We ran BLYP on CaAgPtGe₂ (I4̄m2) and found that its volume per atom is 21.4 A^3/atom.
When Rb4KH5 (R-3m) is calculated with r2SCAN+D4, the volume per atom is 25.6 A^3/atom.
We ran MS-PBEl on MgCu₂SnTe₄ (P4̄2m) and found that its volume per atom is 30.1 A^3/atom.
We ran GFN1-xTB (tight binding) on ZrS₃ (P2₁/m) (+3% uniaxial strain along [010]) (remark: doubtful: it relaxed to a cell whose proportions differ from the given one's by over 8%) and found that its volume per atom is 19.1 A^3/atom.
We ran LDA on CdZn3Se3Te (R3m) and found that its volume per atom is 24.5 A^3/atom.
When PdCu₃ (P6₃/mmc) is calculated with r2SCAN, the volume per atom is 12.4 A^3/atom. As measured, PdCu3 (P4/mmm) has a volume of 12.50 Å³/atom (diffraction).
When Ba2Pd3 (Immm) is calculated with MACE-MPA-0 (machine-learned potential), the volume per atom is 26.7 A^3/atom.
We ran r2SCAN+D3(BJ) on TiMo₃S₆Te₂ (P3m1) and found that its volume per atom is 19.9 A^3/atom.
We ran r2SCAN-L on CsLi₂TeI (I4mm) and found that its volume per atom is 33.2 A^3/atom.
We ran HSE06 on MoCu₃ (Pmmm) and found that its volume per atom is 12.9 A^3/atom.
We ran HSE06 on La₃YLu₂Sb₃Bi₃ (Cm) and found that its volume per atom is 32.5 A^3/atom.
We ran rSCAN on CdHf₃N₄ (Pm3̄m) and found that its volume per atom is 11.8 A^3/atom.